{"compound": "Tl2Cu2SnS4", "space_group": "Ibam", "method": "LDA", "remark": "doubtful: it includes the strain energy of another functional's geometry", "E_f [eV/atom]": -0.36}
{"compound": "CdGa2Bi2", "space_group": "Cmmm", "method": "r2SCAN", "E_f [eV/atom]": 0.21}
{"compound": "Ga2O3", "space_group": "R3m", "method": "MACE-MPA-0 (machine-learned potential)", "E_f [eV/atom]": -1.93, "expt.": "Ga2O3 (C2/m): formation enthalpy -1089 kJ/mol (298 K, Kubaschewski thermochemical tables)"}
{"compound": "B2 RuTi", "space_group": "Pm-3m", "method": "revPBE", "density of states N(E) averaged over approximately EF ± 0.2 eV [states/eV per atom]": 0.272, "mean carrier speed at the Fermi energy [10⁵ m/s]": 6.196}
{"compound": "Mo2SSe2Te", "space_group": "P3m1", "system": "+1.5% biaxial strain in the (0001) plane", "method": "PBE+D3(BJ)", "remark": "without LO-TO splitting", "highest-frequency Γ mode without LO–TO splitting [cm⁻¹]": 410}
{"compound": "TaWC", "space_group": "P3m1", "method": "r2SCAN", "mean atomic volume [A^3/atom]": 13.1}
{"compound": "ordered Si0.5Ge0.5", "space_group": "F-43m", "system": "on the lattice of SiSn", "method": "PBEsol", "remark": "without LO-TO splitting", "highest-frequency Γ mode without LO–TO splitting [cm⁻¹]": 304, "expt.": "Si0.5Ge0.5 (diamond-type random alloy, Fd-3m): highest zone-centre phonon 490 cm⁻¹ (film, 300 K, Raman scattering)"}
{"compound": "PtTe", "space_group": "Fm-3m", "method": "r2SCAN", "remark": "doubtful: it includes the strain energy of another functional's geometry", "total-energy difference E − E_R-3m [meV/atom]": 169.2}
{"compound": "Ba3Sn2", "space_group": "P43212", "method": "PBE+D3(BJ)", "calculated Eg (direct) [eV]": 0.594}
{"compound": "KH2PO3Te", "space_group": "Cm", "method": "PBEsol", "conduction-band effective mass [mₑ]": 0.60}
{"compound": "VWS2Se2", "space_group": "P3m1", "method": "LDA", "remark": "doubtful: it includes the strain energy of another functional's geometry", "E_f [eV/atom]": -0.86}
{"compound": "MnP-type CrP", "method": "PBE", "unit cell dimension a [Å]": 5.331, "lattice parameter b [Å]": 3.063, "c [Å]": 5.942, "D_calc [g/cm3]": 5.680, "mean NN distance [Å]": 2.304, "min. Cr–1NN distance [Å]": 2.304, "expt.": "a = 5.36, b = 3.11, c = 6.02 Å (on the paper's own axes), density 5.49 g/cm³ (X-ray)"}
{"compound": "CdMgTe2", "space_group": "P4/mmm", "method": "PBE", "remark": "doubtful", "density of states N(E) averaged over approximately EF ± 0.4 eV [states/eV per atom]": 0.212}
{"compound": "ordered W0.5Mo0.5N", "space_group": "P-6m2", "system": "+2% biaxial strain in the (0001) plane", "method": "BLYP", "density of states N(E) averaged over approximately EF ± 0.2 eV [states/eV per atom]": 0.619, "mean carrier speed at the Fermi energy [10⁵ m/s]": 5.448, "strain energy Es [meV/atom]": 13.82, "average in-plane stress (σxx + σyy)/2 (tensile > 0) [GPa]": 10.62}
{"compound": "MgMnBr4", "system": "freestanding sheet", "method": "PBEsol", "E_vac − E_CBM [eV]": 4.33}
{"compound": "ordered Si0.25Ge1.75Mo", "space_group": "Pm", "method": "PET-OMAD-S (machine-learned potential)", "remark": "without LO-TO splitting", "highest-frequency Γ mode without LO–TO splitting [cm⁻¹]": 337}
{"compound": "zinc-blende GaN", "space_group": "F-43m", "method": "LDA", "G_VRH [GPa]": 109.7, "Hill Young's modulus EH [GPa]": 277.4, "energy relative to wurtzite [meV/atom]": 6.03, "ν_VRH": 0.265, "HV (empirical estimate) [GPa]": 16.56, "expt.": "Knoop hardness 1830 kgf/mm² (zincblende); GaN (F-43m): Young's modulus 293 GPa (film, Berkovich nanoindentation); GaN (P63mc): shear modulus 123 GPa (isotropic average of measured elastic constants), Poisson's ratio 0.18 (single crystal, 298 K)"}
{"compound": "BaSrZr2O6", "space_group": "Amm2", "system": "-1% biaxial strain in the (001) plane", "method": "LDA", "unit cell dimension a [Å]": 8.158, "lattice parameter b [Å]": 5.771, "c [Å]": 5.901, "D_calc [g/cm3]": 6.016, "mean NN distance [Å]": 2.172, "min. Zr–1NN distance [Å]": 2.023}
{"compound": "Fe3Pt4Ni5", "space_group": "Pmmm", "system": "+2.4% uniaxial strain along [001]", "method": "PBEsol", "unit cell dimension a [Å]": 3.597, "lattice parameter b [Å]": 3.666, "c [Å]": 11.31, "D_calc [g/cm3]": 13.81, "mean NN distance [Å]": 2.566, "min. Pt–1NN distance [Å]": 2.564}
{"compound": "SnMoSe4", "space_group": "P3m1", "method": "rSCAN", "remark": "doubtful: it includes the strain energy of another functional's geometry", "E_f [eV/atom]": -0.35}
{"compound": "Sb2SSeTe", "space_group": "R3m", "system": "+0.75% biaxial strain in the (0001) plane", "method": "PET-MAD-S 1.6+D3(BJ) (machine-learned potential)", "mean atomic volume [A^3/atom]": 28.0}
{"compound": "Ba2SnTiO6", "space_group": "P4/mmm", "system": "-2% biaxial strain in the (001) plane", "method": "PBE", "remark": "doubtful", "mh* (harmonic average over directions) [mₑ]": 1.354}
{"compound": "RbCuTiN2", "space_group": "P-4m2", "method": "PBEsol", "mean atomic volume [A^3/atom]": 16.3}
{"compound": "ZrScInC", "space_group": "P-6m2", "system": "-1% biaxial strain in the (10-10) plane", "method": "PBEsol", "density of states N(E) averaged over approximately EF ± 0.2 eV [states/eV per atom]": 0.605, "strain energy Es [meV/atom]": 2.711, "average in-plane stress (σxx + σyy)/2 (tensile > 0) [GPa]": -2.395}